Simulation summary

1. tetragonal Ag$_{2}$CuAsS$_{4}$ [I$\bar{4}$], (001) slab: r²SCAN (remark: may be polar) surface energy 0.85 J/m²
2. β-bismuth orthotantalate: HSE06 calculated least direct gap 4.20 eV, calculated band gap with spin-orbit coupling 3.80 eV [measured: band gap 3.06 eV (powder, UV-vis diffuse reflectance), band gap 2.77 eV (powder, UV-visible diffuse reflectance)]
3. orthorhombic K$_{2}$As$_{2}$P [Fmmm]: r2SCAN+rVV10 net magnetic moment 0.00 μB per atom
4. tetragonal Cd$_{5}$TeS$_{4}$ [I$\bar{4}$], (120) slab: r2SCAN+rVV10 ionization potential 6.01 eV
5. rhombohedral Li$_{3}$Ga$_{2}$ [R$\bar{3}$m]: phonons alone in r2SCAN, at 300 K mean free path of electrons at 300 K in r2SCAN 12.8 nm
6. tetragonal Nb$_{5}$Te$_{2}$ [I4/mmm]: rev-vdW-DF2 net magnetic moment 0.00 μB per atom
7. orthorhombic Lu$_{2}$Mo$_{3}$O$_{12}$ (lutetium molybdate) [Pbcn]: r2SCAN with independent particles and HSE06's gap, at long wavelengths long-wave birefringence by independent particles 0.008, long-wave refractive index by independent particles 1.79
8. orthorhombic BaSrMgP$_{2}$ [Cmc2$_{1}$], temperature: 300, mass of: Mg, mass: 65.4: Boltzmann equation in r2SCAN+rVV10, with Mg's mass set to 65.4 share of the lattice thermal conductivity that is tunnelling between modes at 300 K by the Boltzmann equation in r2SCAN, with one element's mass changed 3.82 %, share of the heat-carrying phonons' scattering that is by four-phonon collisions at 300 K by the Boltzmann equation in r2SCAN, with one element's mass changed 3.6 %, free path beyond which half of the heat is carried at 300 K by the Boltzmann equation in r2SCAN, with one element's mass changed 45.1 nm, lattice thermal conductivity along a at 300 K by the Boltzmann equation in r2SCAN, with one element's mass changed 3.71 W/(m K), lattice thermal conductivity along b at 300 K by the Boltzmann equation in r2SCAN, with one element's mass changed 2.28 W/(m K), lattice thermal conductivity along c at 300 K by the Boltzmann equation in r2SCAN, with one element's mass changed 2.73 W/(m K)
9. tetragonal Ba$_{3}$Nb$_{2}$S$_{7}$ [I4/mmm], (001) slab: r²SCAN work function 3.29 eV
10. RhZn6 [Cmmm]: r2SCAN, from the optical spectrum plasma energy of the free electrons 5.63 eV
11. triclinic Pb$_{4}$La$_{2}$O$_{7}$ [P$\bar{1}$], gap: HSE06, wavelength: 589, thickness: 500: r2SCAN with spin-orbit coupling, by independent particles and with the shift to HSE06's gap, at 589 nm refractive index at 589 nm, if that lies below the direct gap with spin-orbit coupling 2.32, birefringence at 589 nm, if that lies below the direct gap with spin-orbit coupling 0.112
12. monoclinic Sn$_{5}$O$_{6}$ [P2$_{1}$/c]: r2SCAN+rVV10 volume 17.2 Å³ per atom
13. tetragonal ErZrMn$_{4}$Si$_{4}$ [P4/mmm]: r²SCAN (remark: 4f moments left out) largest atomic moment 2.27 μB, magnetisation 0.00 T, size of the spin polarisation at Fermi level 0.00 %, lead of parallel spins over the best other order -19 meV per magnetic atom
14. rhombohedral BaSrO$_{2}$ [R$\bar{3}$m]: r²SCAN lattice thermal conductivity along a at 300 K by the Boltzmann equation in r2SCAN 3.91 W/(m K), lattice thermal conductivity along b at 300 K by the Boltzmann equation in r2SCAN 3.91 W/(m K), lattice thermal conductivity along c at 300 K by the Boltzmann equation in r2SCAN 3.96 W/(m K), free path beyond which half of the heat is carried at 300 K by the Boltzmann equation in r2SCAN 13.7 nm, mean lattice thermal conductivity with one isotope of each element at 300 K by the Boltzmann equation in r2SCAN 3.94 W/(m K), share of the heat-carrying phonons' scattering that is by four-phonon collisions at 300 K by the Boltzmann equation in r2SCAN 12.3 %
15. rhombohedral Sr$_{3}$Al$_{2}$O$_{6}$ (tristrontium aluminate) [R$\bar{3}$m]: a fit to the RPA's screening (on r2SCAN's bands) inverse range of the screening 1.34 Å⁻¹
16. rhombohedral ScInS$_{3}$ [R3m], temperature: 300: Boltzmann equation in r2SCAN+rVV10 mean lattice thermal conductivity at 300 K by the Boltzmann equation in r2SCAN 9.96 W/(m K), lattice thermal conductivity in r2SCAN with dispersion forces at 300 K in the worst direction 2.15 W/(m K), ratio of the best direction's lattice thermal conductivity to the worst's at 300 K by the Boltzmann equation in r2SCAN 6.46, mean width of the phonons, as a share of their frequency, in r2SCAN with dispersion forces at 300 K 1.2 %, share of the lattice thermal conductivity that is tunnelling between modes at 300 K by the Boltzmann equation in r2SCAN 0.70 %
17. monoclinic Y$_{2}$RuO$_{6}$ [P2$_{1}$/c]: r²SCAN formation energy -2.55 eV per atom
18. ThHf2Fe9 [R-3m]: phonons alone in PBEsol, with the spins held in order, at 300 K phonon-limited mean free path of electrons at 300 K 2.9 nm, phonon-limited resistivity at 300 K 58.80 μΩ cm
19. TbHI2 [R3m]: PBEsol, with HSE06's band energies acoustic phonons' share of the electrons' resistance, to the nearest 5% 20 %, momentum relaxation time of electrons 7 fs, electron mobility from full matrix elements, along the best axis 26 cm²/(V s), size of the Seebeck coefficient with 10¹⁸ electrons per cm³, by that model 610 μV/K, electrons' density-of-states mass on HSE06's bands 4.14 mₑ, electron mobility in the basal plane, where the crystal is tetragonal, trigonal or hexagonal 11 cm²/(V s)
20. monoclinic Co$_{8}$Pt$_{3}$ [C2/m]: r²SCAN density 13.06 g/cm³, energy above competing phases 54 meV/atom, cohesive energy 5.05 eV/atom, states at Fermi level 0.79 per eV per atom
21. SrCu2Si2 [I4/mmm], (112) surface: PBEsol work function 3.93 eV
22. rhombohedral Bi$_{6}$IrO$_{12}$ [R$\bar{3}$]: r²SCAN formation energy -1.18 eV per atom
23. RbAgO2 [Cmcm]: r²SCAN net magnetic moment 0.00 μB per atom
24. monoclinic BaZr$_{2}$O$_{5}$ [C2/m], temperature: 300: Boltzmann equation in the hybrid HSE06 mean lattice thermal conductivity at 300 K by the Boltzmann equation in HSE06 1.63 W/(m K), lattice thermal conductivity in its worst direction at 300 K by the Boltzmann equation in HSE06 1.17 W/(m K), ratio of the best direction's lattice thermal conductivity to the worst's at 300 K by the Boltzmann equation in HSE06 1.88, mean width of the phonons, as a share of their frequency, at 300 K by the Boltzmann equation in HSE06 5.90 %, share of the lattice thermal conductivity that is tunnelling between modes at 300 K by the Boltzmann equation in HSE06 40.20 %